Task: estimate the HSE06 result for Ba(BF4)F (P3).
Answer: calculated smallest direct gap 9.29 eV

Q: What does r²SCAN give for monoclinic CdO8P2Si (C2/m)?
A: The mean atomic volume is 10.9 Å^3/atom.

Task: estimate the r²SCAN result for rhombohedral Hg3Zn4 (R-3m).
Answer: mean atomic volume 20.2 Å^3/atom

Task: estimate the r²SCAN result for trigonal F6HfK2 (P-3).
Answer: electronic contribution to the dielectric constant 2.12

Q: What does optB86b-vdW give for triclinic Cl7In2Tl3 (P1)?
A: The ΔEf is -1.15 eV/atom.

Q: What does r2SCAN, with a core hole give for orthorhombic CoHoSi2 (Cmcm)?
A: The average Co 2p3/2 core-electron binding energy (CEBE) in the core-hole approach is 777.98 eV and the range of Co 2p3/2 core-level binding energies across sites is 0.00 eV.

Q: What does r2SCAN+rVV10 give for cubic GaLiRhV (F-43m)?
A: The mean atomic volume is 12.9 Å^3/atom.

Q: What does HSE06 give for Sr4Re7O28Cl (P1)?
A: The calculated energy gap is 4.03 eV.

Q: What does optB86b-vdW give for orthorhombic BrCl2InRb2 (Immm)?
A: The ΔEf is -1.64 eV/atom.

Task: estimate the r²SCAN result for α-Bi2O3 (P21/c).
Answer: electronic contribution to the dielectric constant 6.10

Task: estimate the r2SCAN+rVV10 result for rhombohedral Ag5BrF4 (R-3m).
Answer: negative of the ratio of the real to the imaginary part of the permittivity at 1550 nm 0.00, optical reflectance for 1550 nm light 15 % and reflectivity difference ΔR between polarisations at λ = 1550 nm 1 points

Q: What does r²SCAN give for tetragonal N3Sc2Ti (I4/mmm)?
A: The width of the transparency window above the lowest plasmon is 0.00 eV, the energy width of the hyperbolic regime is 0.00 eV, the chroma √(a*² + b*²) is 13, the L* is 52, the color coordinate a* is -8 and the colour coordinate b* is -9.

Q: What does r²SCAN give for tetragonal AgLu2Tc (P4/mmm)?
A: The calculated energy gap is 0.00 eV.

Q: What does r²SCAN give for pyrite CoS2?
A: The mean atomic volume is 14.1 Å^3/atom.
Measurements on it find a volume of 14.16 Å³/atom (295 K, diffraction).

Task: estimate the r²SCAN result for KCa4Ta3S12 (I-42d).
Answer: total magnetic moment per atom 0.00 Bohr magnetons per atom

Task: estimate the DD-r2SCANH with spin-orbit coupling result for rhombohedral O3RbTa (R3m).
Answer: Eg^dir − Eg (DD-r2SCANH) 0.56 eV